Computed values

At the HSE06 level, BaIn4Te7 (space group Pmn2_1) shows a calculated band gap of 1.57 eV.
At the AMSET without the carriers' screening of phonons (r²SCAN's bands fitted to HSE06's, with spin-orbit coupling) level, CuGaTeS (space group Cc) shows a hole mobility at 600 K (AMSET) of 43 cm²/(V s), an AMSET power factor S²σ at optimal hole doping at 600 K of 20.5 μW/(cm K²), an AMSET-predicted Seebeck coefficient α at nh = 10¹⁹ cm⁻³ and T = 600 K of 369 μV/K, a dimensionless figure of merit at 600 K, optimized over hole concentration, for an assumed phonon thermal conductivity of 0.63, an AMSET hole mobility along the second-best axis at 600 K of 35 cm²/(V s) and an intrinsic hole–polar-phonon scattering rate at 600 K of 55.7 per ps.
At the phonons alone in r²SCAN, at 300 K level, La3Ag2Zn2Si4 (space group Immm) shows an electron MFP at 300 K from r²SCAN of 4.8 nm.
At the r2SCAN level, C15b ZrNi5 shows a shear modulus G of 98 GPa and a Young's modulus E of 251 GPa. Experiment gives ZrNi5 (F-43m) a Young's modulus of 250.2 GPa (polycrystal, film, nanoindentation).
According to Boltzmann equation in PBEsol, defect chalcopyrite CdAl2Se4 (temperature: 300, grain: 20) has a directionally averaged lattice thermal conductivity κl at 300 K from the phonon BTE with PBEsol force constants of 4.33 W m-1 K-1, a smallest eigenvalue of κ_lat (PBEsol, phonon BTE, T = 300 K) of 4.28 W m-1 K-1, a lattice thermal conductivity anisotropy κ_max/κ_min at 300 K (PBEsol, BTE) of 1.03, a mean relative phonon linewidth at 300 K (BTE, PBEsol) of 1.10 %, a relative contribution of phonon coherences to the lattice thermal conductivity at 300 K (BTE, PBEsol) of 1.00 % and an average lattice thermal conductivity for a grain size of 20 nm at 300 K (BTE, PBEsol) of 1.23 W m-1 K-1.
At the r2SCAN level, MnNi2 (space group I4_1/amd) shows a shear modulus G of 85 GPa and a Young's modulus E of 219 GPa.
At the HSE06 level, SrLaEuNbO6 (space group P-1) shows a calculated Eg^dir of 1.71 eV.
According to r2SCAN, NiPtSi2 (space group P2_1/m) has a shear modulus G of 86 GPa and a Young's modulus E of 225 GPa.
At the r²SCAN+rVV10 level, Aurivillius-phase BaBi2Nb2O9 shows a V/N of 13.5 A^3/atom.
According to vdW-DF-cx, AgHg2GaS4 (space group I-42m) has a formation energy from the elements of -0.31 eV per atom.
According to phonons alone in r²SCAN, at 300 K, Sc4AsS3 (space group I4/mmm) has an electron mean free path λ at 300 K (r2SCAN, with any SOC correction) of 4.5 nm and an electron-phonon resistivity ρe-ph at T = 300 K of 25.95 μΩ cm.
According to strained cells' levels (r²SCAN, without spin-orbit coupling), InSe2 (space group P2_1/c) has a deformation potential constant E1 for electrons of 2.9 eV.